First-principles data

1. ordered Sn<sub>0.2</sub>Ge<sub>0.8</sub>S<sub>0.2</sub>Te<sub>0.8</sub> [R3m]: PET-MAD-S 1.6 (machine-learned potential) shear modulus (VRH average) 21.35 GPa, Young's modulus (Voigt–Reuss–Hill average) 51.68 GPa, elastic stiffness constant C<sub>11</sub> 78.93 GPa, elastic stiffness constant C<sub>12</sub> 17.64 GPa, elastic stiffness constant C<sub>13</sub> 20.76 GPa, elastic stiffness constant C<sub>33</sub> 26.93 GPa
2. Cu3AgCl4 [P-43m]: GFN1-xTB (tight binding) shear modulus (VRH average) 10.11 GPa, Young's modulus (Voigt–Reuss–Hill average) 28.59 GPa, maximum zone-centre phonon frequency ω<sub>max</sub> of the modelled cell 246.4 cm^-1, CuCl–AgCl mixing energy (F-43m endmembers as reference) -6.924 meV per atom, ν<sub>H</sub> 0.414, longitudinal wave velocity of the polycrystalline aggregate 4.098 km/s
3. CuAlSnO<sub>4</sub> [Imma]: SevenNet-0 (machine-learned potential) shear modulus (VRH average) 28.61 GPa, Young's modulus (Voigt–Reuss–Hill average) 79.80 GPa, maximum zone-centre phonon frequency ω<sub>max</sub> of the modelled cell 559.2 cm^-1
4. NbSi2C3 [P3m1]: MACE-MPA-0 (machine-learned potential) shear modulus (VRH average) 93.67 GPa, Young's modulus (Voigt–Reuss–Hill average) 239.7 GPa, elastic stiffness constant C<sub>11</sub> 321.5 GPa, elastic stiffness constant C<sub>12</sub> 112.8 GPa, elastic stiffness constant C<sub>13</sub> 108.3 GPa, elastic stiffness constant C<sub>33</sub> 326.4 GPa
5. ordered Sn<sub>0.75</sub>Ge<sub>0.25</sub>SSe [P3m1]: PBE+D3(BJ) shear modulus (VRH average) 21.55 GPa, Young's modulus (Voigt–Reuss–Hill average) 53.94 GPa, elastic stiffness constant C<sub>11</sub> 118.3 GPa, elastic stiffness constant C<sub>12</sub> 33.20 GPa, elastic stiffness constant C<sub>13</sub> 15.35 GPa
6. beta-tin(II) telluride: DFT (LDA) (remark: doubtful) shear modulus (VRH average) 33.81 GPa, Young's modulus (Voigt–Reuss–Hill average) 83.28 GPa, elastic stiffness constant C<sub>11</sub> 149.7 GPa, elastic stiffness constant C<sub>12</sub> 2.70 GPa, elastic stiffness constant C<sub>44</sub> 18.90 GPa, ν<sub>H</sub> 0.232; vs experiment: shear modulus 19.7 GPa (ultrasonic pulse echo), Young's modulus 51.2 GPa (ultrasonic pulse echo), C11 109.3 GPa (298 K), C12 7.5 GPa (298 K), C44 9.69 GPa (298 K), Poisson's ratio 0.267 (isotropic average of measured elastic constants)
7. ordered Sn<sub>0.5</sub>Ge<sub>0.5</sub>S<sub>1.5</sub>Se<sub>0.5</sub> [C2/m]: DFT (LDA) (remark: doubtful: differences from other cells or methods may come from unequal k-meshes, smearings or other settings) shear modulus (VRH average) 29.08 GPa, Young's modulus (Voigt–Reuss–Hill average) 72.74 GPa
8. TaVP<sub>2</sub> [Imm2]: MACE-MPA-0 (machine-learned potential) shear modulus (VRH average) 132.0 GPa, Young's modulus (Voigt–Reuss–Hill average) 325.2 GPa